DFT results

PET-MAD-S 1.6 (machine-learned potential) gives orthorhombic K2SnAs2 [Ibam] (remark: without LO-TO splitting) a highest optical phonon frequency at Γ of 231 cm-1.
DFT-PBEsol gives rhombohedral ordered Sn2.5Ge0.5C2 [R3m] (at p = 5 GPa) a density of states within about 0.2 eV of the Fermi energy of 0.174 states/eV per atom.
Measurements on Ti4AlN3 (P63/mmc) find a = 2.99, c = 23.37 Å and a density of 4.6 g/cm³ (polycrystal, less than 1 vol% TiN). DFT-PBEsol predicts that Ti4AlN3 [P63/mmc] has a lattice parameter a of 2.965 angstrom, a unit cell dimension c of 23.25 angstrom, a density of 4.885 g/cm3, a mean nearest-neighbour distance of 2.165 angstrom, a shortest Ti–neighbor distance in the first coordination shell of 2.050 angstrom and a maximum first-shell Ti–neighbour separation r_max of 2.119 angstrom.
DFT (LDA) gives monoclinic SnMoS4 [Cm] (+1.6% [010] uniaxial strain, lateral dimensions fixed) a density of states within about 0.2 eV of the Fermi energy of 0.314 states/eV per atom, an elastic strain energy of 2.210 meV per atom and a σ (uniaxial, tension positive) of 2.305 GPa.
When YFe5 (P6/mmm) is measured, the volume is 13.90 Å³/atom (diffraction). MACE-MPA-0 (machine-learned potential) gives hexagonal YFe5 [P6/mmm] an atomic volume of 14.8 Å^3/atom.
DFT (r2SCAN) gives Hf7CN6 [R-3m] a density of states within about 0.4 eV of the Fermi energy of 0.275 states/eV per atom.
RPBE predicts that orthorhombic TiFe3Co2 [Cmmm] (remark: doubtful) has a density of states within about 0.2 eV of the Fermi energy of 0.657 states/eV per atom, a DOS spin polarization near EF of -26.62 % and a maximum spin magnetic moment on a single atom of 2.518 Bohr magnetons.
DFT-PBEsol predicts that TiMoS5 [Pm] has a density of states within about 0.2 eV of the Fermi energy of 0.595 states/eV per atom.
hybrid DFT (HSE06) gives H2GeMoO6 [R-3] (on the lattice of H2SnMoO6) a computed minimum vertical band gap of 2.767 eV.
RPBE predicts that trigonal ReNbTe4 [P3m1] (at p = 3 GPa) has a density of states within about 0.2 eV of the Fermi energy of 0.690 states/eV per atom.
DFT (r2SCAN) gives orthorhombic BaSr2MnF10 [Cmcm] a maximum spin magnetic moment on a single atom of 2.980 Bohr magnetons.
SevenNet-l3i5 (machine-learned potential) gives cubic Hf3InN4 [Pm-3m] a ΔHf of -1.18 eV atom⁻¹.
DFT-PBE gives rhombohedral TaMo3N4 [R-3m] a density of 10.49 g/cm3, a mean nearest-neighbour distance of 2.174 angstrom, a lattice parameter a of 3.075 angstrom, a unit cell dimension c of 30.43 angstrom and an average of the 6 shortest interatomic distances from the Mo site of 2.190 angstrom.
DFT-PBE gives rhombohedral ScBi2AlO6 [R3] (remark: doubtful) a hole effective mass mh* harmonically averaged over directions of 1.971 m_e.
DFT-PBEsol gives orthorhombic ordered In0.5Al0.5Sb [Pmn21] (under biaxial strain of -0.75% in the (100) plane) an atomic volume of 31.5 Å^3/atom.
DFT (r2SCAN) predicts that B1 GeC has a density of states within about 0.2 eV of the Fermi energy of 0.394 states/eV per atom, a mean carrier speed at the Fermi energy of 7.134 10⁵ m/s and an energy relative to the P63mc phase of 925.7 meV per atom.
Experiment gives CdCl2 (R-3m) a band gap of 6.4 eV (single crystal, near-normal-incidence reflectance). HSE06@PBE gives rhombohedral CdCl2 [R-3m] a computed bandgap of 4.71 eV.
DFT-PBE predicts that tetragonal Pb2RuNbO6 [P4/mmm] (under biaxial strain of +1% in the (001) plane) has a density of states within about 0.2 eV of the Fermi energy of 0.294 states/eV per atom, a DOS spin polarization near EF of -52.72 %, a maximum spin magnetic moment on a single atom of 0.835 Bohr magnetons, an elastic strain energy of 2.587 meV per atom and an average of the two in-plane principal stresses (tension taken as positive) of 3.403 GPa.
DFT-PBEsol gives hexagonal LaH2F [P6/mmm] (+2% [11-20] uniaxial strain, lateral dimensions fixed) a wavenumber of the lowest-lying optical phonon at the Brillouin zone centre (negative if imaginary) of 53.68 cm-1 and a relative permittivity εr (electronic contribution, averaged over directions) of 3.987.
DFT-PBEsol gives orthorhombic Pb2ZrSnO6 [Amm2] (under biaxial strain of -1% in the (100) plane) a hole effective mass mh* harmonically averaged over directions of 0.644 m_e, an elastic strain energy of 2.703 meV per atom and an average of the two in-plane principal stresses (tension taken as positive) of -2.820 GPa.
DFT-PBEsol gives monoclinic V2S5 [P2/m] (at p = 3 GPa) an atomic volume of 19.9 Å^3/atom.
DFT-PBE predicts that rhombohedral ZnSnN2 [R3m] has a ΔHf of 0.16 eV atom⁻¹.
PBE+D3(BJ) gives trigonal ordered WS1.75Se0.25 [P3m1] (+1.6% [1-100] uniaxial strain) an elastic strain energy of 3.037 meV per atom and a σ (uniaxial, tension positive) of 3.587 GPa.
r2SCAN+D3(BJ) predicts that a nanosheet of WSeTe has a computed bandgap of 1.48 eV.
Experimentally, unstrained SrTiO3 (Pm-3m) has a volume of 11.91 Å³/atom (diffraction). DFT-PBEsol gives cubic SrTiO3 [Pm-3m] (+2% [110] uniaxial strain) an atomic volume of 11.9 Å^3/atom.
DFT (LDA) gives a nanosheet of ZrSnS4 (uniaxially strained in-plane by +1.6%, normal to a shortest lattice vector) an electron affinity of 6.58 eV.
When unstrained ZnS (6H, P63mc) is measured, a = 3.82, c = 18.72 Å and the density is 4.099 g/cm³. DFT-PBE predicts that 6H-ZnS (-4.5% [0001] uniaxial strain) has a lattice parameter a of 3.891 angstrom, a unit cell dimension c of 18.03 angstrom, a density of 4.107 g/cm3, a mean nearest-neighbour distance of 2.319 angstrom, a shortest S–neighbor distance in the first coordination shell of 2.318 angstrom and a maximum first-shell S–neighbour separation r_max of 2.350 angstrom.
DFT (r2SCAN) gives cubic KH [Fm-3m] a computed bandgap of 3.90 eV.
DFT-PBEsol gives monoclinic Sc2GaAl3N6 [Cm] (+2% [001] uniaxial strain, lateral dimensions fixed) (remark: doubtful) a hole effective mass mh* harmonically averaged over directions of 5.001 m_e.
DFT-PBEsol predicts that tetragonal SrPbTi2O6 [P4mm] has a hole effective mass mh* harmonically averaged over directions of 0.511 m_e.
optB88-vdW predicts that NiWO4 [Cmmm] (no spin) has a total energy relative to the FM-initialised calculation of 213.6 meV per Ni atom.
As measured, unstrained KNbO3 (Amm2) has an electronic permittivity of 4.5 (single crystal, at 1060 nm, square of refractive index at 1.06 um) and a refractive index of 2.2912 (single crystal, at 600 nm). DFT-PBEsol gives tetragonal perovskite KNbO3 (-0.75% [110] uniaxial strain) a wavenumber of the lowest-lying optical phonon at the Brillouin zone centre (negative if imaginary) of -94.31 cm-1, a relative permittivity εr (electronic contribution, averaged over directions) of 5.707 and a n_avg (long-wavelength limit, mean over directions) of 2.389.